GGA-PBE gives an O_P center in rhombohedral Ca2P (space group R-3m, No. 166) (-1% equibiaxial strain parallel to (0001), O doping level 8.33%) a lattice parameter a of 4.122 angstrom, a lattice parameter c of 20.20 angstrom, a mean dopant-site bond length (CN = 6) of 2.562 angstrom and a ΔV/V (per-atom volumes) of -1.859 %. LDA predicts that the hexagonal LaY (11-20) surface (space group P-6m2, No. 187) (t_film = 7.1 Å) has a density of states within about 0.2 eV of the Fermi energy of 1.559 states/eV per atom. GGA-PBE predicts that a (111) thin film of elemental tantalum (approximately 10 Å thick, with Fe on the outermost Ta sites) has a density of states within about 0.2 eV of the Fermi energy of 1.434 states/eV per atom and a spin polarisation near the Fermi level of 9.63 %. GGA-PBEsol gives tetragonal niobium tetratelluride (space group P4/mcc, No. 124) an atomic volume of 28 Å³/atom. As measured, NbTe4 (P4/mcc) has a volume of 27.67 Å³/atom (diffraction). GGA-PBEsol gives a Pb_In center (site 3 of 3) in trigonal In3Al3P5As (space group P3m1, No. 156) (1 of 12 replaced) (remark: doubtful: the moment doesn't fit the electron count, so bands are partly filled on this k-mesh) a total magnetic moment per cell of 0.556 Bohr magnetons and a maximum local spin moment of 0.062 Bohr magnetons. HSE06 gives the trigonal Cd2ZnTe3 (11-20) surface (space group P3m1, No. 156) (t_film = 9.0 Å) a calculated bandgap of 2.4 eV. SevenNet-0 (machine-learned potential) predicts that monoclinic Bi3SbSeTe5 (space group Cm, No. 8) (remark: doubtful: it includes the strain energy of another functional's geometry) has a ΔE_f of -0.3 eV/atom. PET-OMAD-S (machine-learned potential) gives Cs4SnTeS3 (space group R3m) a G_H of 4.66 GPa, a Hill-averaged Young's modulus of 12.31 GPa, a frequency of the highest optical mode at Γ in the computed cell of 321.2 1/cm, an energy relative to the composition-weighted average of Cs4SnS4 and Cs4SnTe4 in their P-43m forms of 18.22 meV per atom, a ν_VRH of 0.319 and a polycrystalline longitudinal elastic wave velocity v_l of 2.084 km s⁻¹. MACE-MPA-0 (machine-learned potential) predicts that monoclinic YScTa2O8 (space group P2, No. 3) has an atomic volume of 13 Å³/atom. rev-vdW-DF2 predicts that the tetragonal WGeSi (110) surface (space group I4mm, No. 107) (t_film = 6.9 Å) has a density of states within about 0.2 eV of the Fermi energy of 0.654 states/eV per atom. LDA gives the CaF2-type nickel disilicide (111) surface (t_film = 18.7 Å) a work function φ of 4.6 eV. Experiment gives NiSi2 (Fm-3m) a work function of 5.03 eV. GGA-PBE gives tetragonal Ga3Te4 (space group I4_1/amd, No. 141) a lattice parameter a of 8.369 angstrom and a lattice parameter c of 11.85 angstrom.